Simulation summary

Calculations on orthorhombic Ca2Si with AMSET (on HSE06's bands) yield a μe in the photodiode of 202.2 cm² V⁻¹ s⁻¹ and a hole mobility in the photodiode of 76.8 cm² V⁻¹ s⁻¹.
Calculations on Ca4Sb2O9 [P-3c1, No. 165] with DD-r2SCANH with spin-orbit coupling yield a DD-r2SCANH minimum direct gap minus fundamental gap of 0.06 eV.
With r2SCAN meta-GGA, we obtain for Nb4GaGeC2 [P-6m2, No. 187] a bulk modulus of 195 GPa.
Calculations on CaMn(CO3)2 [R-3, No. 148] with r2SCAN+U yield a net spin moment of 0.00 μB/atom.
Calculations on the (010) surface of AlCl3 [C2/m] with r2SCAN+rVV10 yield a surface energy γ of 0.10 J/m2.
With r2SCAN meta-GGA, we obtain for CaTaB4 [Pbam] a ΔEf of -0.42 eV per atom.
With r2SCAN meta-GGA, we obtain for Y5Zn2Sb [I4/mcm] a width of the photon-energy range with indefinite permittivity of 0.00 eV, a CIELAB chroma C*ab of 11, a L* of 73.6, a CIELAB a* of 2, a b* (yellowness/blueness) of 11 and a smallest principal value of ħω_p of 1.74 eV.
Calculations on GdCuW2O8 [P-1, No. 2] with r2SCAN+U yield a maximum zone-center phonon frequency without the nonanalytic correction of 924 1/cm, a strength of the most intense infrared absorption line normalised to the summed strength of all lines of 12 %, an IR intensity of the strongest mode of 1294 km/mol per formula unit and a total IR intensity per unit volume of 68.90 km/mol per Å³.
With r2SCAN+rVV10, we obtain for Ti4CoSb2 [I4/mcm] a width of the photon-energy range with indefinite permittivity of 0.00 eV, a CIELAB chroma C*ab of 4, a L* of 76.4, a CIELAB a* of 4, a b* (yellowness/blueness) of 0.0 and a smallest principal value of ħω_p of 1.06 eV.
Calculations on X2-Sc2SiO5 with r2SCAN meta-GGA yield a modulus of elasticity in shear of 70 GPa and a modulus of elasticity of 178 GPa.
With r2SCAN+rVV10, we obtain for Ca4InO5 [I4/m] a ΔR between polarizations at 633 nm of 9 points.
Calculations on SrSCl [C2/m, No. 12] with r2SCAN+U yield a ΔEf of -2.06 eV per atom.
Calculations on ordered Cd0.5Zn0.5SnAs2 [I-4, No. 82] (temperature: 300) with Boltzmann equation in the hybrid HSE06+D3 yield a HSE06-BTE ⟨κl⟩ at 300 K of 11.35 W/mK, a phonon thermal conductivity κph in the direction where it is lowest, from the Boltzmann equation with HSE06 at 300 K of 11.15 W/mK, a ratio of κL along the most conductive direction to that along the least conductive at 300 K (Boltzmann transport, HSE06) of 1.03, a HSE06 mean relative line width of the phonon modes at 300 K from the Peierls-Boltzmann equation of 1.12 % and a relative coherence contribution to the lattice thermal conductivity at 300 K (BTE, HSE06) of 0.84 %.
Calculations on MgNi4O8 [R-3m] (gap: HSE06, wavelength: 589, thickness: 500) with an independent-particle absorption spectrum (r2SCAN+U, shifted to HSE06's gap) yield a theoretical absorption onset offset E_onset − Eg of 0.57 eV, a refractive index at 589 nm of 2.85 and a double refraction for 589 nm light of 0.563.
With Boltzmann equation in r2SCAN, we obtain for cubic Sr2Si [Fm-3m] (temperature: 300) a r2SCAN BTE lattice thermal conductivity at 300 K, averaged over x, y and z of 6.89 W/mK, a κ_lat along the lowest-conductivity axis (T = 300 K, BTE, r²SCAN) of 6.89 W/mK, a r2SCAN Boltzmann-transport lattice thermal conductivity anisotropy (highest/lowest direction) at 300 K of 1.00, a r2SCAN BTE mode-averaged phonon linewidth normalized by frequency at 300 K of 2.31 % and a coherence fraction κC/(κP + κC) at 300 K from r2SCAN BTE calculations of 2.05 %.
Calculations on half-Heusler TiPtSn with r2SCAN meta-GGA yield an atomic volume of 19.8 Å^3/atom. Experimentally, it has a volume of 19.48 Å³/atom (diffraction).
With HSE06 hybrid DFT, we obtain for Dy2MgTiO6 [P21/c] (remark: 4f levels left out) a theoretical smallest direct gap of 5.22 eV and a theoretical band-gap energy (incl. SOC) of 5.05 eV.
With r2SCAN meta-GGA, we obtain for CaSn(AsO4)2 [C2/m, No. 12] a ρ of 4.46 g/cc, an energy relative to the most stable decomposition products of 43 meV atom⁻¹ and a cohesive energy (E_coh) of 4.66 eV per atom.
With PBEsol, with independent particles, we obtain for Dy5AuTl4 [P4/mmm, No. 123] (gap: HSE06, wavelength: 365, period: 100, width: 30, height: 150) a n (film, λ = 365 nm) of 1.70 and an optical constant k of the film at 365 nm of 2.66.
Calculations on Zr4NiZn [P4/mcc, No. 124] with r2SCAN meta-GGA yield a net spin moment of 0.00 μB/atom.
Calculations on YGaN2 (110) [Pmc2_1, No. 26] with r2SCAN meta-GGA yield a VBM depth below vacuum of 3.67 eV.
Calculations on ZrSiPo [P4/nmm, No. 129] with r2SCAN meta-GGA yield an atomic volume of 24.8 Å^3/atom.
With Boltzmann equation in r2SCAN+U, we obtain for SrCoGe2O6 [C2/c, No. 15] a proportion of κ_lat due to intermode phonon tunnelling at 300 K (Boltzmann transport, r²SCAN+U) of 8.44 % and a mean phonon Γ/ω (r2SCAN+U, 300 K) of 1.9 %.
With Boltzmann equation in r2SCAN+rVV10, with Te's mass set to 32.1, we obtain for Cu2ZnSiTe2S2 [C2, No. 5] (temperature: 300, mass of: Te, mass: 32.1) a wave-like tunneling fraction of the lattice thermal conductivity at 300 K from the Boltzmann transport equation in r2SCAN with the mass of one element altered of 1.66 %, a four-phonon scattering fraction for heat-carrying modes at 300 K from the Boltzmann transport equation with r2SCAN and an altered atomic mass for one element of 13.0 %, a κ-weighted median phonon MFP at 300 K with mass substitution on one element (Boltzmann transport, r2SCAN meta-GGA) of 181.3 nm, an a-axis lattice thermal conductivity κ_lat at 300 K with mass substitution on one element (r2SCAN, phonon BTE) of 7.39 W/mK, a phonon thermal conductivity along the b axis at T = 300 K from r²SCAN Boltzmann transport calculations with the mass of one atomic species modified of 6.93 W/mK and a r²SCAN Boltzmann transport lattice thermal conductivity κ_lat along c at 300 K with an artificial mass for one element of 6.90 W/mK.